Simulation summary

Compound, Symmetry, System, Theory, Remark, Result, experiment
anatase (titanium dioxide), -, "substitutional silver impurity at the titanium site (AgTi), site fraction 1/10", GW (G₀W₀@HSE06), doubtful, calculated widest gap near the Fermi level 1.953 eV, "undoped TiO2 (anatase, I41/amd): band gap = 3.2 eV (bulk value)"
InBiSb2Te6, "P1, no. 1", "neutral missing tellurium atom (VTe) (site 3 of 6), 30-atom simulation cell", HSE06+D3(BJ), -, calculated widest gap near the Fermi level 0.202 eV; calculated gap between filled and empty levels 0.202 eV, -
SC16 gallium arsenide, -, -, r²SCAN50, -, calculated widest gap near the Fermi level 1.877 eV; calculated gap between filled and empty levels 1.877 eV, GaAs (phase not stated): band gap = 1.43 eV (near room temperature)
Mo3MgS4, "P-1, no. 2", "substitutional antimony impurity at the sulfur site (SbS) (site 3 of 4), site fraction 1/16", DFT-r2SCAN, -, calculated widest gap near the Fermi level 1.127 eV; calculated gap between filled and empty levels 0.000 eV, -
CuLi3Cl4, "R3m, no. 160", "substitutional tellurium impurity at the chlorine site (TeCl) (site 4 of 4), site fraction 1/16", DFT-PBEsol, "doubtful: the moment doesn't fit the electron count, so bands are partly filled on this k-mesh", calculated widest gap near the Fermi level 1.871 eV; calculated gap between filled and empty levels 0.000 eV, -
ZnAuCsTe2, "Cmme, no. 67", -, DFT-HSE06, -, calculated widest gap near the Fermi level 2.200 eV; calculated gap between filled and empty levels 2.200 eV, -
LuCaNaH6, "P-6, no. 174", -, DFT-HSE06, -, calculated widest gap near the Fermi level 4.247 eV; calculated gap between filled and empty levels 4.247 eV, -
α-SnS, -, "Re-for-Sn substitution, site fraction 1/16", DFT-HSE06, -, calculated widest gap near the Fermi level 0.513 eV; calculated gap between filled and empty levels 0.513 eV; net spin moment of the cell 1 μB, "undoped SnS (orthorhombic, Pnma): band gap = 1.08 eV (single crystal, 300 K, indirect, optical absorption)"
Ga2InP3, "C2, no. 5", "neutral indium-on-gallium antisite (InGa) (site 2 of 2), 36-atom simulation cell", DD-r²SCANH, -, calculated widest gap near the Fermi level 2.276 eV; calculated gap between filled and empty levels 2.276 eV, -
KH4F5, "C2/c, no. 15", "substitutional magnesium impurity at the potassium site (MgK), site fraction 1/4", DFT-HSE06, -, calculated widest gap near the Fermi level 9.299 eV; calculated gap between filled and empty levels 0.000 eV, -
Al2Ga4As3Sb3, "P3m1, no. 156", -, HSE12s, -, calculated widest gap near the Fermi level 0.388 eV; calculated gap between filled and empty levels 0.388 eV, -
pyrochlore gadolinium stannate, -, -, DFT-PBEsol, -, calculated widest gap near the Fermi level 2.784 eV; calculated gap between filled and empty levels 2.784 eV, band gap = 4.9 eV (experimental value quoted from Pei et al.)
delafossite silver indium oxide, "R-3m, no. 166", "substitutional selenium impurity at the indium site (SeIn), site fraction 1/7", DFT (LDA), -, calculated widest gap near the Fermi level 0.779 eV; calculated gap between filled and empty levels 0.000 eV, "undoped AgInO2 (α, delafossite, R-3m): band gap = 1.92 eV"
Ca2GeS4, "P21, no. 4", -, HISS, -, calculated widest gap near the Fermi level 4.111 eV; calculated gap between filled and empty levels 4.111 eV, -
Mg7YC8N16, "C2/m, no. 12", intermediate pair, DFT-PBEsol, doubtful, calculated widest gap near the Fermi level 1.641 eV, -
Sn3Zr2S10, "P-3m1, no. 164", "neutral sulfur-on-tin antisite (SSn) (site 2 of 2), 45-atom simulation cell", r²SCAN+D3(BJ), -, calculated widest gap near the Fermi level 1.323 eV; calculated gap between filled and empty levels 1.323 eV, -
γ-gallium selenide, "R3m, no. 160", "substitutional rhodium impurity at the selenium site (RhSe) (site 2 of 2), site fraction 1/14", DFT (LDA), -, calculated widest gap near the Fermi level 0.661 eV; calculated gap between filled and empty levels 0.000 eV, undoped GaSe (R3m): band gap = 2.0 eV
2H β-CuCNS, -, "substitutional zirconium impurity at the copper site (ZrCu), site fraction 1/8", DFT-HSE06, -, calculated widest gap near the Fermi level 1.369 eV; calculated gap between filled and empty levels 1.054 eV; net spin moment of the cell 3 μB; largest spin moment on one atom 1.290 μB, undoped CuCNS (P63mc): band gap = 3.6 eV
AlB3P3As, Pm, "neutral B vacancy (next to 4 P), 32-atom cell", DFT-HSE06, -, calculated widest gap near the Fermi level 0.785 eV; calculated gap between filled and empty levels 0.000 eV, -
Ca2NI, "P63/mmc, no. 194", -, DSH, -, calculated widest gap near the Fermi level 3.979 eV; calculated gap between filled and empty levels 3.979 eV, -
tilasite (MgCaAsO4F), -, "substitutional phosphorus impurity at the oxygen site (PO) (3-fold site), 12.5% P substitution", DFT-HSE06, -, calculated widest gap near the Fermi level 2.014 eV; calculated gap between filled and empty levels 1.484 eV; net spin moment of the cell 1 μB; largest spin moment on one atom 0.410 μB, -
In2GaN3, Cc, "Al substituting for Ga, 1 in 6", DFT-HSE06, -, calculated widest gap near the Fermi level 1.471 eV; calculated gap between filled and empty levels 1.471 eV, -
SnSiGe2, "Pmc21, no. 26", "substitutional lead impurity at the tin site (PbSn) (site 1 of 2), site fraction 1/8", DFT-HSE06, -, calculated widest gap near the Fermi level 0.280 eV; calculated gap between filled and empty levels 0.280 eV, -
Ga3In2N5, "Imm2, no. 44", "neutral gallium-on-indium antisite (GaIn), 30-atom simulation cell", DFT-PBEsol, -, calculated widest gap near the Fermi level 0.583 eV; calculated gap between filled and empty levels 0.583 eV, "Ga3In2N5 (alloy, P63mc): band gap = 2.05 eV (film, optical transmission)"